scandium phosphide in P63/mmc, (11-20)-oriented surface, t_film = 9.2 Å by GGA-PBEsol -> theoretical band gap 0.00 eV; vs experimental value: bulk ScP (Fm-3m): band gap 1.1 eV (p to d gap)
Al2In2Sb3N in Cmm2 by GGA-PBE -> theoretical band gap 0.00 eV
InAlN2 in R3m, (11-20)-oriented surface, t_film = 5.0 Å by HSE06@PBE -> theoretical band gap 1.47 eV; vs experimental value: Al0.5In0.5N (alloy, wurtzite, P63mc): optical gap 2.56 eV (film, sputtered on sapphire, degenerate n-type 10^20-10^21 cm-3, Burstein-Moss shifted)
SiGe in P-6m2 by SCAN -> theoretical band gap 0.54 eV; vs experimental value: Si0.5Ge0.5 (alloy, amorphous): optical gap 1.43 eV (film, hydrogenated a-Si,Ge:H, about 50 at.% Ge, magnetron sputtered, Tauc plot)
PbCdTeSO6 in Pm by GGA-PBE -> theoretical band gap 2.22 eV
Cd2HfZrO6 in R3 by GGA-PBE -> theoretical band gap 2.60 eV
LiRhAl2 in Fm-3m, (110)-oriented surface, t_film = 8.5 Å by GGA-PBEsol -> theoretical band gap 0.00 eV
MgFeClBr3, sheet by HSE (remark: doubtful) -> theoretical band gap 3.22 eV
MgCdZn2SeTe3 in Pm by HSE06@PBE -> theoretical band gap 1.62 eV
Na4AgAu3Te2Se2 in Fmm2 by HSE -> theoretical band gap 0.31 eV
CdIn2S4 in Fd-3m by GGA-PBEsol -> theoretical band gap 1.17 eV; vs experimental value: band gap 2.35 eV (single crystal, room-temperature optical absorption)
rubidium cadmium chloride in Pm-3m by HSE06@PBE -> theoretical band gap 3.19 eV
In3GaTe2Se2 in C2, (100) surface, 12.2 Å film by GGA-PBEsol (remark: doubtful: the cells may differ in a second way, such as a distortion that only some of them made, so their differences needn't come from the stated change) -> theoretical band gap 0.22 eV
Ta2O5 in Cmmm, (010) surface, 6.6 Å film by HSE06@PBE -> theoretical band gap 3.81 eV; vs experimental value: Ta2O5 (phase not stated): band gap 4.0 eV (n-type)
NaZnAs in P4/nmm by GGA-PBE -> theoretical band gap 0.36 eV
cadmium(II) chloride in R-3m, free-standing 2D crystal, 3 layers thick by revPBE+D3(BJ) -> theoretical band gap 3.72 eV; vs experimental value: bulk CdCl2 (R-3m): band gap 6.4 eV (single crystal, near-normal-incidence reflectance)
HfNF in Pmn21, (100)-oriented surface, t_film = 5.0 Å by GGA-PBE -> theoretical band gap 2.18 eV
InGaO3 in R3c by HSE06@PBE -> theoretical band gap 3.36 eV; vs experimental value: InGaO3 (β-Ga2O3 type, C2/m): band gap 3.3 eV (approximate)
HfZr2N3 in Immm, (001) surface, 4.8 Å film by vdW-DF-cx -> theoretical band gap 0.00 eV
GaAl in Aem2, (100)-oriented surface, t_film = 18.3 Å by GGA-PBEsol -> theoretical band gap 0.00 eV
YSc2In2N5 in Imm2, (010)-oriented surface, t_film = 9.2 Å by PBEsol0 -> theoretical band gap 2.66 eV
Sn2GeSiO8 in P2/m by GGA-PBE -> theoretical band gap 1.17 eV
GaAl2Sb3 in P3m1, (11-20)-oriented surface, t_film = 6.5 Å by HSE -> theoretical band gap 0.40 eV
MoO3 in P6/mmm by HSE03 -> theoretical band gap 0.62 eV; vs experimental value: MoO3 (Pnma): optical gap 3.05 eV (direct edge, optical spectra)
Ga4AlAs5 in Imm2, (100)-oriented surface, t_film = 6.0 Å by GGA-PBEsol -> theoretical band gap 0.19 eV; vs experimental value: Al0.2Ga0.8As (alloy, F-43m): band gap 1.76 eV (film, low temperature, -400 mV bias, photocurrent onset)
ScGa3C3 in P-6m2, (11-20)-oriented surface, t_film = 3.4 Å by GGA-PBEsol -> theoretical band gap 0.00 eV
HgP4 in P21/c, (010)-oriented surface, t_film = 15.6 Å by LAK -> theoretical band gap 0.90 eV
Ga3AlAs4 in Cm, (010)-oriented surface, t_film = 5.9 Å by PBE0@PBE -> theoretical band gap 2.14 eV; vs experimental value: Ga0.75Al0.25As (alloy, F-43m): band gap 1.81 eV (film, 300 K, direct, reflectivity)
tantalum arsenide in P63/mmc by GGA-PBEsol -> theoretical band gap 0.00 eV
MoRuP in P-62m, (10-10)-oriented surface, t_film = 5.2 Å by r2SCAN+rVV10 -> theoretical band gap 0.00 eV; vs experimental value: bulk MoRuP (Pnma): band gap 0 eV (a metal, no gap)
cubic strontium disilicide, (001)-oriented surface, t_film = 9.7 Å by revTPSS -> theoretical band gap 0.00 eV; vs experimental value: bulk SrSi2 (P4332): band gap 0.04 eV (polycrystal, electrical transport)
SnGe2Sb6Se6Te6, free-standing 2D crystal by GLLB-SC -> theoretical band gap 0.95 eV